Simulation summary

Calculations on CdCoMn₄O₈ (No. 216) with PBE+U yield an enthalpy of formation of -1.78 eV/atom.
Calculations on RuGe (P63/mmc) (started as wurtzite) with MACE-MPA-0 (machine-learned potential) yield an energy difference ΔE with respect to the P213 phase of 488.8 meV atom⁻¹.
Calculations on fluorite-type Al₂Cu (biaxially strained by +0.5% in the (111) plane) with PET-MAD-S 1.6 (machine-learned potential) yield a V/N of 16.1 Å3/atom. In the lab, unstrained Al2Cu (I4/mcm) shows a volume of 14.96 Å³/atom (diffraction).
With DFT (PBE), we obtain for CdMnTe₂ (No. 8) (under uniaxial strain of -1.5% in the [100] direction) a V/N of 33.7 Å3/atom.
Calculations on PbHgTe₂ (No. 166) with DFT (PBEsol) yield a lattice constant a of 4.412 Å, a cell length c of 21.33 Å, a crystallographic density D_x of 9.184 g/cm^3 and a mean distance to the closest neighbouring atom of 3.076 Å.
Calculations on SnCd₃Br₈ (No. 187) with DFT-LDA yield an enthalpy of formation of -0.96 eV/atom.
Calculations on Zr₄Si₃Ge (No. 10) with DFT (PBE) yield an enthalpy of formation of -0.58 eV/atom.
With GFN1-xTB (tight binding), we obtain for In₂PAs (No. 31) a configurational energy (I4̄2d ordering taken as zero) of 4.453 meV atom⁻¹.